Calculated properties

At the GFN1-xTB (tight binding) level, TiMo2S3Se3 (space group P3m1, trigonal) (remark: doubtful: it relaxed to a cell whose proportions differ from the given one's by over 8%) shows a bulk modulus B0 of 50 GPa.
According to PBE, Sb2FeGaO6 (space group R3) (-3% biaxial strain in the (0001) plane, other dimensions held) has a magnetic moment per atom of 0.50 μ_B/atom.
According to LDA+U, CuCrO2 (space group C2/m) (+2.4% uniaxial strain along [001], other dimensions held) has a magnetic moment per atom of 0.00 μ_B/atom.
According to PET-OMat-S (machine-learned potential), Sr2HfSnO6 (space group P4/mmm, tetragonal) (under 6 GPa pressure) has a V/N of 13.5 Å3/atom.
At the PET-OMat-S (machine-learned potential) level, Re2WMoTe8 (space group Pm, monoclinic) (remark: doubtful: it includes the strain energy of another functional's geometry) shows an E_f of -0.07 eV atom⁻¹.
According to PBE, ZrTi5N4O6 (space group Cm, monoclinic) ((001) in-plane biaxial strain of -0.5%) has a harmonic average of the effective mass of holes over crystal directions of 0.893 m0, an elastic strain energy of 0.854 meV/atom and a half-trace of the in-plane stress tensor (compression negative) of -1.895 GPa.
At the PBE level, KScHf2O6 (space group P4/mmm, tetragonal) shows a crystal density of 6.543 g/cc, a mean nearest-neighbour distance of 2.193 Å, a length of lattice vector a of 4.072 Å, a c-axis length of 8.222 Å and a mean bond length between the Sc site and its 12 nearest neighbours of 2.718 Å.
At the GFN1-xTB (tight binding) level, TiS (space group P-6m2) (+2% uniaxial strain along [0001]) shows a V/N of 15.7 Å3/atom. When unstrained TiS (R-3m) is measured, the volume is 14.86 Å³/atom (diffraction).
According to PET-OMAD-S (machine-learned potential), PbSnSSe (space group R3m) has an arithmetic mean of the Voigt and Reuss shear moduli of 24.59 GPa, an isotropic Young's modulus in the Voigt–Reuss–Hill (VRH) scheme of 63.83 GPa, a c11 of 85.32 GPa, a c12 of 29.90 GPa, a c13 of 44.01 GPa and a c33 of 67.30 GPa.
According to rVV10, FeSb2 (space group Pnnm, orthorhombic) (starting from orthorhombic Pnnm) has a V/N of 20.8 Å3/atom. Measurements on it find a volume of 20.32 Å³/atom (diffraction).
At the LDA level, BaPbTiSnO6 (space group F-43m) (-1.2% uniaxial strain along [001]) shows an elastic strain energy of 1.663 meV/atom and a uniaxial stress (tension positive) of -3.306 GPa.
At the PBEsol level, monoclinic InGaO3 (space group C2/m) (-1.5% biaxial strain in the (001) plane) shows a V/N of 12.1 Å3/atom. In experiments on unstrained InGaO3 (P63/mmc), the volume is 11.42 Å³/atom (diffraction).
According to r2SCAN0, ZrPtSe4 (space group P2/m, monoclinic) (strained +2.25% in shear between [001] and [010]) has a calculated band gap of 1.10 eV.
At the PBEsol level, BaTi2HfO6 (space group R32, rhombohedral) (with the lattice vectors of BaSc2HfO6) shows an average DOS within approximately ±0.2 eV of the Fermi level of 0.365 states/eV per atom, a near-EF spin polarization of 55.93 % and a max. atomic spin moment ms of 0.706 Bohr magnetons.
According to WC, AgTe2Se (space group I4/mmm, tetragonal) (remark: doubtful) has an average DOS within approximately ±0.2 eV of the Fermi level of 0.550 states/eV per atom.
According to PBE, a 2D slab of MoReS4 has a work function φ of 4.34 eV.